Calculated properties

Q: What does PBEsol give for Ge<sub>Ga</sub> (4-fold site) in β-Ga<sub>2</sub>O<sub>3</sub> (No. 12) (12.5% Ge substitution)?
A: The calculated widest gap near the Fermi level is 1.455 eV and the calculated gap between filled and empty levels is 0.000 eV.
Measurements on undoped Ga2O3 (C2/m) find a band gap of 4.9 eV (bulk).

Task: estimate the PBE result for PtPb (No. 194).
Answer: density of states within about 0.2 eV of the Fermi level 0.528 states/eV per atom and mean Fermi velocity 7.393 10⁵ m/s

Task: estimate the PBE result for neutral V<sub>C</sub> (site 1 of 3) in Ti<sub>8</sub>C<sub>5</sub> (No. 166) (26-atom supercell, Ti-rich conditions).
Answer: formation energy 0.76 eV

Q: What does TPSS give for In<sub>Pt</sub> in vacancy-ordered double perovskite Cs<sub>2</sub>PtBr<sub>6</sub> (on 1 of 4 sublattice sites) (remark: doubtful: it includes the strain energy of another functional's geometry)?
A: The substitution energy is -1.19 eV.

Task: estimate the PBE result for a neutral Cu interstitial in HfSSe (P3m1) (27-atom cell, from the pure elements) (remark: doubtful: it includes the strain energy of another functional's geometry).
Answer: formation energy 0.72 eV

Task: estimate the LDA result for KLi<sub>3</sub>Nb<sub>4</sub>O<sub>12</sub> (No. 146) (remark: doubtful: it includes the strain energy of another functional's geometry).
Answer: formation energy -2.78 eV/atom

Q: What does LDA give for neutral V<sub>Ge</sub> in SiGeO<sub>4</sub> (No. 65) (24-atom supercell, elemental reference states) (remark: doubtful: it includes the strain energy of another functional's geometry)?
A: The formation energy is 11.67 eV.

Q: What does PBE give for W3ZrGeSi4 (Cm) (remark: doubtful: it includes the strain energy of another functional's geometry)?
A: The formation energy is -0.09 eV/atom.

Task: estimate the r2SCAN+rVV10 result for VWCN (No. 160) (remark: doubtful: it includes the strain energy of another functional's geometry).
Answer: formation energy -0.46 eV/atom

Q: What does PBEsol give for TeSe (No. 5) (remark: doubtful: it includes the strain energy of another functional's geometry)?
A: The formation energy is 0.02 eV/atom.

Task: estimate the PBEsol result for anhydrite (CaSO<sub>4</sub>).
Answer: volume 12.6 Å³/atom
Experimentally, it has a volume of 12.73 Å³/atom (diffraction).

Task: estimate the PBEsol result for cubic InP (No. 216).
Answer: volume 25.4 Å³/atom
When it is measured, the volume is 25.41 Å³/atom (diffraction).

Task: estimate the PBE result for NaIn (Fd-3m).
Answer: formation energy -0.15 eV/atom

Q: What does PET-OMAD-S (machine-learned potential) give for neutral In<sub>Y</sub> (site 3 of 3) in Y<sub>3</sub>Sc<sub>2</sub>InN<sub>6</sub> (No. 25) (24-atom supercell, elemental reference states)?
A: The formation energy is 3.96 eV.

Task: estimate the PBE result for neutral O<sub>i</sub> in CdZnTe<sub>2</sub> (No. 115) (32-atom supercell, elemental reference states).
Answer: formation energy -0.42 eV

Q: What does PBE give for Zn substituting for B in BAlSb2 (R3m) (1 in 7)?
A: The density of states within about 0.4 eV of the Fermi level is 0.126 states/eV per atom.

Q: What does r2SCAN give for the (110) surface of SnWO4 (I41md) (9.5 Å film) (remark: doubtful)?
A: The surface energy is -0.38 J/m2.

Task: estimate the GFN1-xTB (tight binding) result for Ge3C2 (Cm).
Answer: density of states within about 0.4 eV of the Fermi level 0.043 states/eV per atom

Task: estimate the PBEsol result for Cu3Ti-type Cu<sub>3</sub>Sn.
Answer: volume 13.9 Å³/atom
In the lab, Cu3Sn (Pmmn) shows a volume of 14.05 Å³/atom (diffraction).

Task: estimate the r2SCAN result for the zinc-blende GaSb(110) surface (No. 216) (13.0 Å thick).
Answer: electron affinity 4.04 eV
In the lab, the (110) surface of GaSb (F-43m) shows an electron affinity of 4.06 eV (single crystal, (110) face, photoelectric threshold minus gap).

Task: estimate the PBEsol result for C4CrNb5TiW (Pm, #6).
Answer: formation energy -0.47 eV/atom

Q: What does rev-vdW-DF2 give for a 2D sheet of Sn<sub>2</sub>SSe<sub>3</sub> (No. 6) (2L) (remark: doubtful)?
A: The ionization potential is 6.25 eV.

Task: estimate the SevenNet-0 (machine-learned potential) result for SnGeSb<sub>4</sub>Te<sub>2</sub>S<sub>6</sub> (No. 8) (remark: doubtful: it includes the strain energy of another functional's geometry).
Answer: formation energy -0.21 eV/atom

Q: What does PBEsol give for the TaW<sub>2</sub>C<sub>3</sub>(11-20) surface (No. 187) (8.8 Å thick)?
A: The surface energy is 3.73 J/m2.